Ga1 Pd3 (Pm-3m) / DFT-r2SCAN / second-order elastic constant C44 72.33 GPa / ν (Hill average) 0.381 / polycrystalline P-wave velocity 4.674 km s⁻¹ / polycrystalline shear wave velocity 2.049 km s⁻¹ / θ_D from the mean sound velocity 281.1 K
Ag1 Ca2 Ga4 Pd3 (P-4m2), biaxially strained by -1% in the (001) plane / DFT-PBEsol (remark: doubtful) / strain energy E_s 0.859 meV atom⁻¹
TaCr5 (Cmmm) / DFT-r2SCAN (remark: doubtful: it includes the strain energy of another functional's geometry) / formation energy per atom 0.29 eV per atom
O6 Ra1 Sb2 (P-31m) / DFT-PBEsol (remark: without LO-TO splitting) / ω_max(Γ) 642 cm-1
Sc2GeCl2 (R-3m) / HSE06+D3(BJ) (remark: doubtful) / theoretical VBM–CBM gap 0.21 eV
Al3 Fe1 Pd2 (P4/mmm) / MS0 (remark: doubtful: it relaxed to a cell whose proportions differ from the given one's by over 8%) / formation energy per atom -0.82 eV per atom
C2 N2 (Pbca), under 1 GPa pressure / rev-vdW-DF2 / hole effective mass (harmonic mean over directions) 2.803 m₀
MnN (I4/mmm), -2% biaxial strain in the (100) plane / mBEEF / net magnetic moment μ 0.00 Bohr magnetons per atom
Cr1 Mn1 Mo1 V1 (P42/mmc) / SevenNet-l3i5 (machine-learned potential) / G_VRH 72.05 GPa / modulus of elasticity (Hill average) 195.5 GPa / second-order elastic constant C11 337.8 GPa / second-order elastic constant C12 153.4 GPa / second-order elastic constant C13 194.5 GPa / second-order elastic constant C33 291.5 GPa
Cd1 Se3 Sn1 Zn1 (Imm2) / DFT-PBEsol / D_calc 5.145 g/cm^3 / mean distance to the closest neighbouring atom 2.594 Å / unit cell dimension a 4.210 Å / lattice parameter b 4.235 Å / c lattice constant 19.31 Å / average Sn-site bond length (4 nearest neighbors) 2.877 Å
B1 Pd2 (Pnnm), biaxially strained by +2.25% in the (001) plane / SCAN / theoretical VBM–CBM gap 0.00 eV
Ag1 Pd1 (P21/m), with the lattice vectors of AuAg / HISS / theoretical VBM–CBM gap 0.00 eV
Lu3O4I (P4/mmm) / DFT-r2SCAN / volume 17.1 Å³ per atom
ZrSnSe2S2 (P-4), at 1.5 GPa / DFT-r2SCAN / ΔV/V_0 -9.178 %
Co21Ga2B6 (Fm-3m), at 8 GPa / DFT-r2SCAN / volume 9.4 Å³ per atom
CoCu (Pm-3m) / WC / net magnetic moment μ 0.73 Bohr magnetons per atom
B1 Sb1 (P42/mnm) / DFT-HSE06 / theoretical smallest valence-to-conduction band gap at the same k-point 1.353 eV / hole effective mass (harmonic mean over directions) 0.268 m₀
Sc4PAsBi2 (P2/m), -3% biaxial strain in the (010) plane / OFR2 / volume 21.7 Å³ per atom
C10H8As3O6V (C2) / N12 (remark: doubtful: it includes the strain energy of another functional's geometry) / formation energy per atom -0.22 eV per atom
B19 VPt, uniaxial strain ∥ [100]: +2.4% / DFT-PBEsol / volume 14.0 Å³ per atom; vs observed: unstrained VPt (P4/mmm): volume = 14.08 Å³/atom (diffraction)
As1 Br2 Ca4 Sb1 (I-4m2) / LAK (remark: doubtful: it includes the strain energy of another functional's geometry) / formation energy per atom -1.65 eV per atom
Fe3PdNi12 (P4/mmm) / PET-OMat-S (machine-learned potential) / second-order elastic constant C44 125.0 GPa / ν (Hill average) 0.283 / polycrystalline P-wave velocity 5.762 km s⁻¹ / polycrystalline shear wave velocity 3.169 km s⁻¹ / θ_D from the mean sound velocity 469.3 K
Al1 Mo1 Nb2 (P42/mmc) / MS1 / electronic DOS in a window of about ±0.4 eV centered on the Fermi energy 0.740 states/eV per atom / energy difference ΔE with respect to the Fm-3m ordered configuration -34.12 meV atom⁻¹
Al1 In3 P4 (R-3m) / PET-OMat-S (machine-learned potential) / volume 19.9 Å³ per atom